PBEsol gives Cs2SiF2Br2Cl2 (space group Fmmm) an atomic volume of 29.7 A^3/atom.

r²SCAN+D3(BJ)-ATM gives C5H6N2O4 (space group P-1) (at 1.5 GPa) an atomic volume of 8.6 A^3/atom. Measurements on C5H6N2O4 (P-1) at ambient pressure find a volume of 9.88 Å³/atom (293 K, diffraction).

HSE06 gives PbSn3Te4 (space group Pm-3m) (at 3 GPa) an atomic volume of 30.8 A^3/atom.

PBEsol predicts that PtNbTiSi3 (space group Amm2) has an atomic volume of 15.4 A^3/atom.

r²SCAN gives CdPb4S3Se2 (space group R3m) (-0.75% biaxial strain in the (11-20) plane) an atomic volume of 26.2 A^3/atom.

PET-MAD-S 1.6 (machine-learned potential) gives Sn2GeSeTe2 (space group P3m1) an atomic volume of 29.7 A^3/atom.

MACE-MPA-0 (machine-learned potential) predicts that Ti5C4N (space group Immm) (+2.25% biaxial strain in the (010) plane) has an atomic volume of 10.4 A^3/atom.

SevenNet-0 (machine-learned potential) gives InAlMn2 (space group P4/mmm) an atomic volume of 15.7 A^3/atom.